Simulation summary

CaLiPd2Sb2 (P-3m1)
functional: anisotropic Eliashberg theory in PBEsol
superconducting transition temperature from anisotropic Eliashberg theory: 3.4 K

Li3NbO4 (I-43m)
functional: r2SCAN meta-GGA
ε_∞ (r2SCAN): 3.70

Hf3ZnZr4 (P-6m2)
functional: r2SCAN meta-GGA
E_f: 0.02 eV atom⁻¹

BaF4Mg (Cmc21)
functional: r2SCAN meta-GGA
average volume per atom: 14.5 Å3/atom
observed: volume 14.47 Å³/atom (150 K, diffraction)